First-principles data

r2SCAN+rVV10 gives monoclinic lanthanum tantalate (space group P2/c) a volume of 14 Å³ per atom. Experimentally, LaTaO4 (Cmc21) has a volume of 13.63 Å³/atom (diffraction).
PBEsol+D3 gives SiO2 (space group C2/c) (remark: doubtful: it relaxed to a cell whose proportions differ from the given one's by over 8%) an average electron effective mass of 0.71 m0. In the lab, SiO2 (amorphous) shows an electron mass of 0.5 m_e (film, tunnelling effective mass, thermally grown thin oxide, Fowler-Nordheim tunnelling).
PBE+D3(BJ) gives rhombohedral Bi4S3Te3 (space group R3m) (+2% [1-100] uniaxial strain, lateral dimensions fixed) a mean nearest-neighbour (NN) spacing of 2.960 Å, a shortest Te–neighbor distance in the first coordination shell of 3.025 Å and a longest Te bond length in the first coordination shell of 3.048 Å.
PBEsol gives IrNi3GeSi3 (space group Pm) a shortest Ge–neighbor distance in the first coordination shell of 2.310 Å and a longest Ge bond length in the first coordination shell of 2.753 Å.
PBEsol gives trigonal Sc2YN3 (space group P-3m1) (remark: doubtful: it includes the strain energy of another functional's geometry) a formation energy per atom of -2.0 eV per atom.
PBE gives orthorhombic TaPdSi4 (space group F222) (pressurized to 20 GPa) a density of states within about 0.2 eV of the Fermi energy of 0.571 states/eV per atom.
LDA gives orthorhombic MgZnCu (space group Imma) (+2.4% uniaxial strain parallel to [100]) a volume of 14 Å³ per atom.
PBE predicts that cubic Co5Ni5B2 (space group F-43m) has a formation energy per atom of 0.0 eV per atom.
SCAN predicts that a freestanding sheet of WSSe has a calculated minimum vertical band gap of 1.829 eV.
LDA predicts that hexagonal K6PAs (space group P-6m2) (remark: doubtful: the gap is so narrow that the bands may be crossed or inverted) has a calculated E_g of 0.0 eV.
r2SCAN+rVV10 predicts that tetragonal YGa3Te4 (space group I422) has a density of states within about 0.2 eV of the Fermi energy of 0.331 states/eV per atom.
PBEsol predicts that rhombohedral YScN2 (space group R-3m) has a mass density of 5.290 g cm⁻³ and a mean nearest-neighbour (NN) spacing of 2.311 Å.
PBEsol predicts that monoclinic zirconium titanate (space group P21/m) (pressurized to 9 GPa) (remark: doubtful) has a direction-averaged hole mass m_h (harmonic mean) of 1.165 m0.
PBEsol gives trigonal InAl3N4 (space group P3m1) (+2% (0001) biaxial strain) a direction-averaged hole mass m_h (harmonic mean) of 0.816 m0, a strain-induced change in total energy of 10.02 meV per atom and an avg. in-plane stress (+ = tension) of 6.799 GPa.
r2SCAN gives cubic Li2NiIn (space group F-43m) (-2.4% (111) biaxial strain) a density of states within about 0.2 eV of the Fermi energy of 0.426 states/eV per atom and an avg. Fermi velocity v_F of 7.316 10⁵ m/s.
r2SCAN+D3(BJ) gives rhombohedral YGa3O6 (space group R3) a calculated E_g of 3.8 eV.